compound, space group, system, method, remark, result, measured
MgCuF4, P21/c, -, PBEsol+SOC, -, largest local spin magnetic moment μ_spin 0.724 Bohr magnetons; largest single-atom μ_orb (magnitude) 0.077 Bohr magnetons, -
Li3UO4, I4/mmm, -, OFR2, -, largest local spin magnetic moment μ_spin 1.050 Bohr magnetons, -
cubic Ni2GeO4, "Fd-3m, No. 227", at p = 12 GPa, HSE12s, -, largest local spin magnetic moment μ_spin 1.780 Bohr magnetons, "Ni2GeO4 (cubic, Fd-3m) at ambient pressure: ordered moment 2.2 μB (for Ni, 4.2 K)"
orthorhombic MnTe, "Cmc2_1, No. 36", "uniaxial ε_[100] = +2.4%, ε⊥ = 0", LMBJ, -, largest local spin magnetic moment μ_spin 4.092 Bohr magnetons, "MnTe (P63/mmc): ordered moment 4.62 μB (for Mn, at 2 K, by neutron diffraction, on a single crystal)"
cubic Ba2ScRuO6, "Fm-3m, No. 225", -, HSEsol, not the ground state, largest local spin magnetic moment μ_spin 1.780 Bohr magnetons, "ordered moment 2.04 μB (for Ru, 3 K, neutron powder diffraction)"
tetragonal Sr2Fe2OSe2F2, "I4/mmm, No. 139", at p = 12 GPa, HSE06, -, largest local spin magnetic moment μ_spin 3.457 Bohr magnetons, -
CaMgVI6, P312, -, rev-vdW-DF2, -, largest local spin magnetic moment μ_spin 2.579 Bohr magnetons, -
rhombohedral NaLi2MoF6, "R-3, No. 148", "uniaxial ε_[0001] = +3%, ε⊥ = 0", TASK, -, largest local spin magnetic moment μ_spin 2.717 Bohr magnetons, -
trigonal AcCuSeO6, "P312, No. 149", in the unit cell of AcCuTeO6, r2SCANh, -, largest local spin magnetic moment μ_spin 0.957 Bohr magnetons, -
MnSiO3, R-3, +1.6% biaxial strain in the (0001) plane, PBEsol, -, largest local spin magnetic moment μ_spin 4.129 Bohr magnetons; strain energy 6.409 meV per atom; avg. in-plane stress (+ = tension) 6.747 GPa, -
CuSeO3, P-1, at 8 GPa, LDA, not the ground state, largest local spin magnetic moment μ_spin 0.569 Bohr magnetons, "CuSeO3 (P21/c): ordered moment 0.73 μB (for Cu, the larger of two copper sites' moments, at 1.5 K, by neutron diffraction, on a powder and a single crystal)"
cubic Sr2RuInO6, "Fm-3m, No. 225", in the unit cell of Sr2RuAlO6, r2SCAN, -, largest local spin magnetic moment μ_spin 1.694 Bohr magnetons, -
rhombohedral TiV2MoO6, "R3, No. 146", -, TASK, doubtful, largest local spin magnetic moment μ_spin 2.189 Bohr magnetons, -
cubic Ba2CrTaO6, "Fm-3m, No. 225", -, PBEsol+U, not the ground state, largest local spin magnetic moment μ_spin 2.800 Bohr magnetons, -
cubic Mn2CoAl, "F-43m, No. 216", -, WC, -, largest local spin magnetic moment μ_spin 2.836 Bohr magnetons, -
orthorhombic TbSBr, "Pmmn, No. 59", -, HSE06, not the ground state, largest local spin magnetic moment μ_spin 5.990 Bohr magnetons, -